Simulation summary

InGaSeTe [Cm, No. 8], atomically thin sheet, 1-layer
functional: HSE06@PBE
remark: doubtful
VBM depth below vacuum: 5.8 eV

ZnWO4 [P2/c, No. 13], neutral interstitial oxygen (O_{i}), periodic cell with 24 atoms
functional: PBEsol
calculated width of the largest electronic gap close to EF: 2.337 eV
calculated gap between the highest occupied and lowest unoccupied levels: 2.337 eV

Mg3Ru2 [P4_132, No. 213], (001) facet, d_slab = 5.2 Å
functional: PET-OMAD-S (machine-learned potential)
surface energy σ: 1.5 J/m^2

Hf2CSi [Pmn21]
functional: PBEsol
ΔHf: -0.5 eV per atom

Ba2ZrSnO6 [P4/mmm], neutral H interstitial, 30-atom cell
functional: r2SCAN
calculated width of the largest electronic gap close to EF: 3.735 eV
calculated gap between the highest occupied and lowest unoccupied levels: 0.000 eV
experimental value: undoped BaZr0.5Sn0.5O3 (alloy, Pm-3m): band gap 4.2 eV (UV-vis diffuse reflectance at room temperature)

AuLiZn2 [Fm-3m], neutral Au-on-Zn antisite, 32-atom cell, from the pure elements
functional: PBEsol
formation enthalpy: 0.1 eV

C15 Laves phase BaPd2 [Fd-3m], neutral Pd vacancy, 24-atom cell, Ba-rich
functional: r2SCAN+rVV10
remark: doubtful: it includes the strain energy of another functional's geometry
formation enthalpy: 0.7 eV

In3Ga5Sb8 [Pm], neutral Sb vacancy (site 6 of 8), 32-atom cell
functional: PBEsol
remark: doubtful
total spin moment per cell: 0.333 Bohr magnetons
maximum local spin moment: 0.031 Bohr magnetons

AlAs
functional: r2SCAN
calculated width of the largest electronic gap close to EF: 1.806 eV
calculated gap between the highest occupied and lowest unoccupied levels: 1.806 eV
experimental value: band gap 2.16 eV (approximate)

PdF2-type MgF2, (001) facet, d_slab = 9.9 Å
functional: HSE06@PBE
calculated minimum direct band gap: 7.927 eV
experimental value: bulk MgF2 (P42/mnm): band gap 12.4 eV (reflectance)

BaMnGe [P4/nmm, No. 129]
functional: LDA
remark: doubtful: this method may have relaxed the cell to another structure than the given one
unit-cell parameter a: 3.945 Å
c: 10.00 Å
mass density: 5.651 g/cm³
mean nearest-neighbour distance: 2.676 Å
shortest interatomic distance: 2.383 Å
experimental value: a = 4.507 Å (powder, neutron diffraction at low temperature)

Bi2OS2 [P4/nmm], sheet, 1 layer
functional: PBE+D3(BJ)
VBM depth below vacuum: 5.0 eV

B1 ZnO, (001) facet, d_slab = 6.4 Å
functional: PBEsol
surface energy σ: 0.8 J/m^2

Pb2SSe [P3m1, No. 156]
functional: PET-MAD-S 1.6 (machine-learned potential)
remark: without LO-TO splitting
top zone-centre optical mode: 192 cm^-1

AuPS4 [I-4, No. 82], (100) facet, d_slab = 9.8 Å
functional: HSEsol
calculated bandgap energy: 1.4 eV

Ca6SnGeO2 [Fm-3m, No. 225]
functional: PBEsol
ΔHf: -1.7 eV per atom

AlOCl [Pmmn, No. 59], nitrogen at the oxygen position (NO), substitution level 1/8
functional: r2SCAN+D3(BJ)
total spin moment per cell: 0.998 Bohr magnetons
maximum local spin moment: 0.513 Bohr magnetons

Sb2S3 [R-3m, No. 166], atomically thin sheet, 1-layer
functional: PBE+D3
VBM depth below vacuum: 6.1 eV

alpha-LiAlO2
functional: HSE06@PBE
calculated bandgap energy: 8.0 eV

Zr3Ge3N8 [R3, No. 146], neutral germanium vacancy defect (VGe), periodic cell with 28 atoms
functional: PBEsol
mean radial shift ⟨Δr⟩ of the defect's first neighbours (negative if inward): 0.297 Å
largest atomic shift in the host crystal: 0.962 Å

Ga2HfMoO8 [Cm, No. 8]
functional: PET-OMat-S+D3(BJ) (machine-learned potential)
mean atomic volume: 13 A^3/atom

Ga6P3Sb2As [C2, No. 5], (100) facet, d_slab = 18.4 Å
functional: PBE
VBM depth below vacuum: 4.8 eV

bcc Ta, neutral lattice vacancy (VTa), 32-atom supercell, referenced to the pure elements
functional: EAM (force field)
formation enthalpy: 2.8 eV
experimental value: Ta (Im-3m): vacancy formation energy 2.9 eV

FeNbSe4 [Cm, No. 8], atomically thin sheet, layer count 2
functional: PBE+D3(BJ)
remark: doubtful
electron work function: 4.7 eV

Ge2Si [P-1], Sn substituting for Ge (site 3 of 4), 1 in 16
functional: AM05
remark: doubtful
substitution energy: 0.4 eV

Ag4BrCl3 [Pm-3m, No. 221]
functional: r2SCAN
highest Γ-point phonon frequency of the simulation cell: 168.4 cm^-1
mixing enthalpy with respect to Fm-3m AgCl and Fm-3m AgBr: 4.880 meV/atom

Ta2GaC, slab model of the (10-10) surface, about 8 Å thick, orientation given in the ordered crystal's axes, with lithium in place of the outermost gallium
functional: PBE
electron work function: 2.9 eV

Si2GeO6 [C2, No. 5], neutral oxygen vacancy defect (VO) (site 2 of 3), periodic cell with 36 atoms
functional: revPBE
calculated width of the largest electronic gap close to EF: 4.298 eV
calculated gap between the highest occupied and lowest unoccupied levels: 4.298 eV

GaAlSb2 [R3m, No. 160]
functional: PBE
calculated gap between the highest occupied and lowest unoccupied levels: 0.153 eV

YBi2SbS6 [Cm], sheet, 2 layers
functional: PBE+D3(BJ)
remark: doubtful
E_vac − E_CBM: 4.8 eV

RuPt2Al3 [P2/m]
functional: WC
DOS near EF (about ±0.4 eV): 0.335 states/eV per atom

LiAgCl2 [R3m, No. 160], magnesium at the silver position (MgAg), 25% Mg doping
functional: PBEsol
remark: doubtful: the moment doesn't fit the electron count, so bands are partly filled on this k-mesh
total spin moment per cell: 0.514 Bohr magnetons
maximum local spin moment: 0.067 Bohr magnetons